DFT results

When hexagonal Mn2P (space group P-62m, #189) (FM spin arrangement) is calculated with DFT-PBEsol, the atomic volume is 11.1 Å3/atom. In the lab, Mn2P (P-62m) shows a volume of 12.26 Å³/atom (diffraction). When rhombohedral AgLiNb2O6 (space group R3, #146) is calculated with DFT-PBE, the atomic volume is 12.0 Å3/atom. When ScGaAl2N4 (space group P3m1) (-1.5% biaxial strain in the (0001) plane) is calculated with DFT-PBEsol, the atomic volume is 11.4 Å3/atom. When Li8SnO6 (space group P63cm) is calculated with DFT (LDA), the atomic volume is 9.3 Å3/atom. As measured, Li8SnO6 (R-3) has a volume of 8.77 Å³/atom (diffraction).